Formula, Space group, System, lab value, Method, Result
LuNaF4, I41/amd, -, -, r2SCAN, density 6.05 g/cm³; energy above competing phases 18 meV/atom; cohesive energy 5.42 eV/atom
AuLaO2, Pnnm, -, -, r2SCAN, formation energy -2.24 eV per atom
SnCs2SiI6, I4/m, -, -, r2SCAN+rVV10, formation energy -0.92 eV per atom
ThCr2Si2-type Pd2BaAs2, -, -, "band gap = 0 eV (a metal, no gap)", BEEF-vdW, theoretical band gap 0.00 eV
β-CuPd, -, -, -, r2SCAN, shear modulus 50 GPa; Young's modulus 137 GPa
HfGa2O5, Cmcm, -, -, r2SCAN, formation energy -2.64 eV per atom
Co10Ge3O16, R-3m, -, -, r2SCAN+U+rVV10, formation energy -1.48 eV per atom
BiSrK, P4/nmm, -, -, HSE06, theoretical least direct gap 1.27 eV
Al5Rb2Cs2F19, P4/mmm, compare: mixture, -, LDA, volume in LDA 13.51 Å³ per atom; formation energy in LDA -3.608 eV per atom
OsFeCl8, Immm, -, -, r2SCAN with spin-orbit coupling in second variation, orbital moment of the most magnetic atom in r2SCAN 0.039 μB
CaCd2As2, P-3m1, -, -, HSEsol, formation energy -0.70 eV per atom
NiK2As2, Cmcm, -, -, r2SCAN, formation energy -0.37 eV per atom
KMg4BiP2, R-3m, -, -, r2SCAN+rVV10, energy above competing phases 108 meV/atom
Zr2ScSi2, P4/mbm, -, -, r2SCAN, largest atomic moment 0.18 μB; magnetisation 0.10 T; size of the spin polarisation at Fermi level 13 %; lead of parallel spins over the best other order 7 meV per magnetic atom
HgK, P-1, -, volume = 36.73 Å³/atom (diffraction), r2SCAN, volume 37.4 Å³ per atom
Cs2GeI4, Fmm2, -, -, DD-r2SCANH with spin-orbit coupling, excess of the least direct gap over the band gap by DD-r2SCANH 0.00 eV